1. monoclinic CuMnF4 in Pc, #7: r²SCAN+U average volume per atom 11.6 A^3/atom
2. perovskite InCrO3: a study of an altermagnet's splitting in HSE06 (with r²SCAN+U's k-mesh correction) (remark: from a coarse k-mesh) mean altermagnetic spin-splitting energy calculated with the HSE06 hybrid functional 0.019 eV
3. tetragonal CaCe(AsO4)2 in I-4m2, #119: DD-r²SCANH with spin-orbit coupling calculated band gap 4.02 eV
4. monoclinic MnTaO2N in Cc, #9: r²SCAN largest atomic magnetic moment 4.02 μ_B, saturation magnetization 0.00 T, energy of the lowest non-ferromagnetic order relative to the ferromagnetic state -62 meV per magnetic atom
5. RhPb in P6/mmm: r²SCAN ρ_calc 12.28 g/cm^3, E_hull (compound itself excluded from the hull) -25 meV per atom, cohesive energy 4.28 eV per atom, electronic density of states at the Fermi level N(EF) 0.32 per eV per atom
6. tetragonal BaRhPF in P4/nmm, #129: GGA-PBE magnetic moment per atom 0.00 μB per atom
7. foordite (SnNb2O6): HSE average volume per atom 13.0 A^3/atom; vs measured: volume = 12.87 Å³/atom (diffraction)
8. orthorhombic SnIF in Pnma, #62: r²SCAN+rVV10 formation energy from the elements -1.44 eV per atom
9. tetragonal W3B2 in P4/mbm, #127: GGA-PBE ρ_calc 16.36 g/cm^3, E_hull (compound itself excluded from the hull) 37 meV per atom, cohesive energy 7.81 eV per atom, electronic density of states at the Fermi level N(EF) 0.42 per eV per atom
10. orthorhombic Mn3SeS2 in Cmc2_1, #36: r²SCAN formation energy from the elements -1.05 eV per atom
11. Eu2CuAlSn2 in P3m1: r²SCAN+rVV10 calculated band gap 0.00 eV
12. tetragonal BeGa2S4 in I-4, #82: r²SCAN+rVV10 formation energy from the elements -0.95 eV per atom